First-principles data

Crystal	Space group	Method	Remark	Result	lab value
lanthanum cobaltite	P-1	r²SCAN+U	-	calculated band gap 1.3 eV	LaCoO3 (rhombohedral distorted perovskite, R-3c): band gap = 0.6 eV
MnAsO4·H2O	C2/c	r²SCAN+U+rVV10	-	average volume per atom 10 Å^3/atom	volume = 9.94 Å³/atom (4 K, diffraction)
ZrAsS	P4/nmm	DFT (r2SCAN)	-	theoretical density 5.96 g/cc; energy above the convex hull of competing phases 133 meV atom⁻¹; E_coh 5.12 eV per atom; electronic DOS g(EF) 0.40 per eV per atom	-
Gd2CO	R-3m	DFT (PBE)	-	average volume per atom 16 Å^3/atom	-
rubidium platinum carbide (Rb2PtC2)	P-3m1	r²SCAN+rVV10	-	bulk elastic modulus 42 GPa	-
RbAuF4	Pm-3m	the Bethe-Salpeter equation (on r²SCAN's bands)	-	S1 exciton binding energy (BSE) 5.345 eV; energy of the first non-dark singlet exciton relative to the lowest singlet 2712 meV; E(S1) − E(T1) 472.8 meV	-
AgKC2O5	C2/c	r²SCANh	-	average volume per atom 15 Å^3/atom	-
Cs2TlAsBr6	Fm-3m	DFT (r2SCAN)	-	average volume per atom 38 Å^3/atom	-
orthorhombic perovskite CrCaO3	-	r²SCAN+U	-	maximum altermagnetic spin splitting 0.14 eV; average altermagnetic (AM) splitting of opposite-spin bands 0.014 eV; altermagnetic (AM) stabilisation energy ΔE = min(E_non-AM) − min(EAM) 0.0 meV per magnetic atom	-
sodium calcium tantalum oxide (Na2Ca3Ta2O9)	R32	DFT (r2SCAN)	-	theoretical density 4.98 g/cc; energy above the convex hull of competing phases 98 meV atom⁻¹; E_coh 6.09 eV per atom	-
half-Heusler TiPdSn	F-43m	TASK	-	calculated band gap 0.6 eV	-
PbBi2Se4	R-3m	r²SCAN+rVV10	-	theoretical density 7.68 g/cc; energy above the convex hull of competing phases 1 meV atom⁻¹; E_coh 3.20 eV per atom	-
Th-Co-Sn compound ThCo2Sn2	P4/nmm	DFT (r2SCAN)	-	average volume per atom 20 Å^3/atom	-
VK6SbTe3	P6_3mc	DFT (r2SCAN)	the magnetic order is undecided	largest atom-resolved magnetic moment 2.05 μ_B; saturation magnetization 0.05 T; energy gain of the FM state over the most stable alternative spin configuration 0.6 meV per magnetic atom	-
LuBrF2	Cmcm	HSE06+D3	-	ΔEf -3.4 eV per atom	-
CaWO4	Cmcm	hybrid DFT (HSE06)	-	calculated band gap 6.5 eV	-